[HSEsol] Pb4V2O4(Se2O5)(SeO3)4 (space group Fdd2): atomic volume = 14.9 Å³ per atom; vs observed: volume 15.07 Å³/atom (296 K, diffraction)
[DFT (LDA)] In4Te3 (space group Pnnm): heat of formation = -0.25 eV/atom; vs observed: formation enthalpy -235.5 kJ/mol, or -0.3487 eV/atom (powder, 298.15 K, bomb calorimetry of the reaction with Te to InTe)